Simulation summary

crystal	symmetry	case	functional	remark	result	experiment
cadmium-doped ZnO, hexagonal BN-like polymorph with planarity enforced, 41.7% cation-site doping	-	stress-free, one quasi-random Zn28Cd20O48 cell	LDA	not checked against measurements	a-axis lattice parameter 3.540 Å; c-axis length 4.565 Å	-
(Mg, Zr)-codoped w-AlN with Mg on 8.33% and Zr on 8.33% of cation sites	-	(0001) film at +3% biaxial strain, one quasi-random Al40Mg4Zr4N48 cell	LDA	not checked against measurements	a-axis lattice parameter 3.253 Å; c-axis length 4.820 Å	-
orthorhombic PtSi	Pnma	axes b < a < c	r²SCAN	the lattice has imaginary phonons at 295 K in one or more functionals	a-axis length 5.615 Å; lattice parameter b 3.611 Å; unit cell dimension c 5.951 Å	a = 5.595, b = 3.603, c = 5.932 Å (diffraction, on the paper's own axes)
perovskite-phase CaTiO3 with La occupying 2 of the Ca sites and Al occupying 2 of the Ti sites in 8 formula units	-	one quasi-random cell, stress-free, space group P1, pseudocubic axes a ≤ b ≤ c	GGA-PBEsol	not checked against measurements	cell length a 3.800 Å; lattice parameter b 3.801 Å; cell length c 3.815 Å; volume per f.u. 55.11 Å³	-